Ba2SnTiO6 (No. 123) by rigid-ion Morse (force field) -> elastic modulus C44 111.7 GPa
Ti2ZrCN2 (No. 107) by PET-OMat-S (machine-learned potential) -> elastic modulus C44 145.3 GPa, Poisson's ratio (Voigt–Reuss–Hill average) 0.233, longitudinal sound speed in the polycrystalline material 8.865 km/s, transverse acoustic velocity vT in polycrystalline form 5.228 km/s, Debye temperature from elastic constants 780.4 K
LuCoMnSi2 (No. 119) by PET-OMat-S (machine-learned potential) -> elastic modulus C44 82.27 GPa
PtNiCuAl2 (No. 156) by SevenNet-0 (machine-learned potential) -> elastic modulus C44 35.42 GPa
Zr3C2 (No. 160) by PET-OMat-S (machine-learned potential) -> elastic modulus C44 44.01 GPa, Poisson's ratio (Voigt–Reuss–Hill average) 0.277
ferroelectric lithium metatantalate (No. 161) by GGA-PBEsol -> elastic modulus C44 92.38 GPa, Poisson's ratio (Voigt–Reuss–Hill average) 0.219, longitudinal sound speed in the polycrystalline material 5.748 km/s, transverse acoustic velocity vT in polycrystalline form 3.449 km/s, Debye temperature from elastic constants 518.7 K [experiment: C44 = 94 GPa (trigonal, single crystal, constant electric field), Poisson's ratio = 0.207 (trigonal, 298 K, Hill average of single-crystal elastic constants), longitudinal speed of sound = 6.2 km/s (single crystal), transverse speed of sound = 3.6 km/s, Debye temperature = 504 K (single crystal, from elastic constants, tantalum-rich crystal, from measured elastic constants)]
InAlO3 (No. 161) by GGA-PBEsol -> elastic modulus C44 93.66 GPa, Poisson's ratio (Voigt–Reuss–Hill average) 0.263, longitudinal sound speed in the polycrystalline material 7.165 km/s, transverse acoustic velocity vT in polycrystalline form 4.062 km/s, Debye temperature from elastic constants 619.7 K
Sr3ZrTi2O9 (No. 164) by MACE-MPA-0+D3(BJ) (machine-learned potential) -> elastic modulus C44 108.8 GPa, Γ-point frequency of the computational cell's topmost phonon branch 842.8 cm-1, Poisson's ratio (Voigt–Reuss–Hill average) 0.253, longitudinal sound speed in the polycrystalline material 7.695 km/s, transverse acoustic velocity vT in polycrystalline form 4.427 km/s, Debye temperature from elastic constants 625.5 K
SnSi5C6 (No. 157) by SevenNet-l3i5 (machine-learned potential) -> elastic modulus C44 101.8 GPa, Poisson's ratio (Voigt–Reuss–Hill average) 0.250, empirical Vickers hardness estimate 17.93 GPa, longitudinal sound speed in the polycrystalline material 9.350 km/s, transverse acoustic velocity vT in polycrystalline form 5.396 km/s, Debye temperature from elastic constants 796.3 K
L12 FeNi3 (Pm-3m) by GGA-PBEsol -> elastic modulus C44 154.2 GPa, maximum site-projected spin moment 2.825 μ_B, Poisson's ratio (Voigt–Reuss–Hill average) 0.287, longitudinal sound speed in the polycrystalline material 6.462 km/s, transverse acoustic velocity vT in polycrystalline form 3.531 km/s, Debye temperature from elastic constants 533.6 K [experiment: C44 = 124 GPa (298 K), ordered moment = 2.97 μB (Cu3Au type (L1_2), for Fe, 298 K, neutron diffraction and magnetization); FeNi3 (phase not stated): Debye temperature = 400 K (calorimetric, approximate value, specific heat)]
In2CTe (No. 160) by GGA-PBE (remark: doubtful) -> elastic modulus C44 9.78 GPa, Poisson's ratio (Voigt–Reuss–Hill average) 0.310, longitudinal sound speed in the polycrystalline material 3.481 km/s, transverse acoustic velocity vT in polycrystalline form 1.827 km/s, Debye temperature from elastic constants 206.8 K
chalcopyrite copper indium selenide by r2SCAN+rVV10 -> elastic modulus C44 32.85 GPa, Poisson's ratio (Voigt–Reuss–Hill average) 0.342, longitudinal sound speed in the polycrystalline material 4.064 km/s, transverse acoustic velocity vT in polycrystalline form 1.991 km/s, Debye temperature from elastic constants 230.1 K [experiment: Poisson's ratio = 0.35 (polycrystal, 295 K, from pulse-echo speeds of sound), longitudinal speed of sound = 4.143 km/s (polycrystal, 295 K, ultrasonic pulse-echo), transverse speed of sound = 1.982 km/s (polycrystal, 295 K, ultrasonic pulse-echo), Debye temperature = 228 K (calorimetric, adiabatic microcalorimetry from 2 K)]
ordered In0.5Ga0.5Se0.5Te0.5 (No. 160) by PBE+D3(BJ) (remark: doubtful) -> elastic modulus C44 12.33 GPa, Poisson's ratio (Voigt–Reuss–Hill average) 0.242
MoSiC2 (P3m1) by PET-OMAD-S (machine-learned potential) -> elastic modulus C44 41.28 GPa, Poisson's ratio (Voigt–Reuss–Hill average) 0.354
Pb8Se3STe4 (R-3m) by MACE-MPA-0 (machine-learned potential) -> elastic modulus C44 31.30 GPa, Γ-point frequency of the computational cell's topmost phonon branch 144.9 cm-1, mixing energy relative to Pb2SeTe and Pb2STe in the R-3m structure 0.891 meV per atom, Poisson's ratio (Voigt–Reuss–Hill average) 0.279, longitudinal sound speed in the polycrystalline material 2.996 km/s, transverse acoustic velocity vT in polycrystalline form 1.658 km/s
PbGe4C5 (No. 160) by PET-OMat-S (machine-learned potential) -> elastic modulus C44 102.1 GPa, Γ-point frequency of the computational cell's topmost phonon branch 758.0 cm-1
ordered In0.6Ga0.4P0.6As0.4 (No. 160) by MACE-MPA-0 (machine-learned potential) -> elastic modulus C44 24.48 GPa
Rb2CdI2Cl2 (No. 139) by PET-MAD-S 1.6 (machine-learned potential) -> elastic modulus C44 3.78 GPa, Γ-point frequency of the computational cell's topmost phonon branch 209.9 cm-1, Poisson's ratio (Voigt–Reuss–Hill average) 0.309, longitudinal sound speed in the polycrystalline material 2.623 km/s, transverse acoustic velocity vT in polycrystalline form 1.380 km/s, Debye temperature from elastic constants 138.8 K
ordered In0.4Ga0.2Al0.4As (No. 160) by GGA-PBEsol -> elastic modulus C44 29.02 GPa, Poisson's ratio (Voigt–Reuss–Hill average) 0.277, empirical Vickers hardness estimate 5.057 GPa, longitudinal sound speed in the polycrystalline material 4.732 km/s, transverse acoustic velocity vT in polycrystalline form 2.628 km/s, Debye temperature from elastic constants 298.3 K
Si3GeSn2 (No. 156) by SevenNet-0 (machine-learned potential) -> elastic modulus C44 2.12 GPa
GeSi5C5Sn (No. 156) by MACE-MPA-0 (machine-learned potential) -> elastic modulus C44 68.78 GPa
Ti2HfCN2 (No. 156) by PET-MAD-S 1.6 (machine-learned potential) -> elastic modulus C44 190.7 GPa, Poisson's ratio (Voigt–Reuss–Hill average) 0.221
HfTi4N5 (R-3m) by GFN1-xTB (tight binding) -> elastic modulus C44 108.4 GPa, Poisson's ratio (Voigt–Reuss–Hill average) 0.291
Co3Ag (No. 139) by EAM (force field) -> elastic modulus C44 72.37 GPa, Poisson's ratio (Voigt–Reuss–Hill average) 0.367
ilmenite lithium metaniobate by PW91 -> elastic modulus C44 21.37 GPa, Poisson's ratio (Voigt–Reuss–Hill average) 0.293, longitudinal sound speed in the polycrystalline material 5.624 km/s, transverse acoustic velocity vT in polycrystalline form 3.043 km/s, Debye temperature from elastic constants 448.4 K [experiment: LiNbO3 (R3c): longitudinal speed of sound = 7.4 km/s, Debye temperature = 560 K (calorimetric, approximate; same value from elastic constants); LiNbO3 (trigonal, R3c): Poisson's ratio = 0.261 (single crystal, 298 K, Hill average of single-crystal constants, adiabatic, ultrasonic pulse), transverse speed of sound = 3.777 km/s (single crystal, 293 K, Hill average of single-crystal constants, adiabatic, resonance)]
ScCdInO4 (R3m) by SevenNet-l3i5+D3(BJ) (machine-learned potential) -> elastic modulus C44 26.18 GPa
MgCu3 (No. 166) by EAM (force field) -> elastic modulus C44 23.26 GPa, Poisson's ratio (Voigt–Reuss–Hill average) 0.383, longitudinal sound speed in the polycrystalline material 4.501 km/s, transverse acoustic velocity vT in polycrystalline form 1.960 km/s, Debye temperature from elastic constants 268.0 K
NiHfO3 (No. 148) by r2SCAN meta-GGA -> elastic modulus C44 79.48 GPa, Γ-point frequency of the computational cell's topmost phonon branch 675.2 cm-1, maximum site-projected spin moment 1.665 μ_B, Poisson's ratio (Voigt–Reuss–Hill average) 0.317, longitudinal sound speed in the polycrystalline material 5.794 km/s, transverse acoustic velocity vT in polycrystalline form 2.998 km/s
Y2O3 (R-3c) by GGA-PBEsol -> elastic modulus C44 65.58 GPa, Poisson's ratio (Voigt–Reuss–Hill average) 0.308, longitudinal sound speed in the polycrystalline material 6.663 km/s, transverse acoustic velocity vT in polycrystalline form 3.509 km/s, Debye temperature from elastic constants 481.5 K [experiment: Y2O3 (Ia-3): Poisson's ratio = 0.3 (polycrystal, 99.99% dense, ultrasonic pulse-echo), longitudinal speed of sound = 6.931 km/s (polycrystal, 99.7% dense, ultrasonic), transverse speed of sound = 3.712 km/s (polycrystal, 99.7% dense, ultrasonic); Y2O3 (bixbyite, Ia-3): Debye temperature = 460 K]
ordered Cd0.75Hg0.25S0.25Se0.75 (No. 160) by GGA-PBEsol -> elastic modulus C44 13.49 GPa, Γ-point frequency of the computational cell's topmost phonon branch 256.6 cm-1, Poisson's ratio (Voigt–Reuss–Hill average) 0.369, longitudinal sound speed in the polycrystalline material 3.492 km/s, transverse acoustic velocity vT in polycrystalline form 1.590 km/s, Debye temperature from elastic constants 177.0 K
ordered Cd0.4Zn0.6S0.8Se0.2 (No. 160) by PET-OMat-S (machine-learned potential) -> elastic modulus C44 21.62 GPa, Poisson's ratio (Voigt–Reuss–Hill average) 0.316
ordered Sn0.25Ge0.125Si0.625 (No. 160) by GFN1-xTB (tight binding) -> elastic modulus C44 25.94 GPa, Poisson's ratio (Voigt–Reuss–Hill average) 0.312, empirical Vickers hardness estimate 4.483 GPa